First-principles data

r2SCAN meta-GGA predicts that Cs₂HfBr₄ClI in I4mm has a volume of 37.9 Å³/atom.
PET-OMAD-S (machine-learned potential) predicts that In₃Al₂N₂P₃ in Imm2 has a volume of 18.9 Å³/atom.
HSE06+D3 gives LaH₂Cl in R3̄m a volume of 17.4 Å³/atom.
HSE06 hybrid DFT predicts that InGaAl3Sb5 in Imm2 has a volume of 30.3 Å³/atom.
EAM (force field) gives Ti₂Al₃ in P4/m a volume of 16.6 Å³/atom.
MACE-MPA-0 (machine-learned potential) predicts that CaPb2SnTeS3 in Pm has a volume of 28.5 Å³/atom.
MACE-MPA-0 (machine-learned potential) predicts that Mg8Ta3NbO18 in P3 has a volume of 11.2 Å³/atom.
optB88-vdW gives Sr₃AsSb in Pmmn a volume of 35.2 Å³/atom.
In the lab, UPb3 (Pm-3m) shows a volume of 27.36 Å³/atom (diffraction). PET-OMat-S (machine-learned potential) predicts that L12 UPb₃ (remark: not the ground state) has a volume of 28.6 Å³/atom.
MACE-MPA-0 (machine-learned potential) gives FePdNi in P6̄m2 a volume of 13.1 Å³/atom.
DFT (PBEsol) gives ZrTa2WC4 in R3m a volume of 11.1 Å³/atom.
HSE06+D3 gives In₄Ga₂Te₃Se₃ in Cm a volume of 31.2 Å³/atom.
MACE-MPA-0 (machine-learned potential) gives Fe₁₀SnPb in C2/m a volume of 13.4 Å³/atom.
DFT (PBEsol) gives Ir₂NiGe₄ in C2/m a volume of 16.3 Å³/atom.
PET-MAD-S 1.6 (machine-learned potential) predicts that LiCu₈ in C2/m has a volume of 11.5 Å³/atom.
SG4 gives Ba₂HfZrSn₄O₁₄ in C2 a volume of 15.9 Å³/atom.
r2SCAN meta-GGA predicts that Ba2La2Zr3TiN10 in I4mm has a volume of 15.8 Å³/atom.
r2SCAN meta-GGA predicts that CaTaN2 in R-3m has a volume of 12.1 Å³/atom.
rVV10 gives Hf₆Ga₂N in P3̄m1 a volume of 18.6 Å³/atom.
DFT (PBEsol) gives VCo in Pm3̄m a volume of 11.7 Å³/atom.
EAM (force field) predicts that Co₃PdNi in R3m has a volume of 12.0 Å³/atom.
DFT (PBEsol) gives Ru₂IrRhCo₅Pt in Cm a volume of 12.3 Å³/atom.
DFT (PBEsol) gives Ba₂Ag₄BiAs₃ in P4̄m2 a volume of 23.8 Å³/atom.
r2SCAN meta-GGA gives Sc₃Pt₂ in P3̄m1 a volume of 20.4 Å³/atom.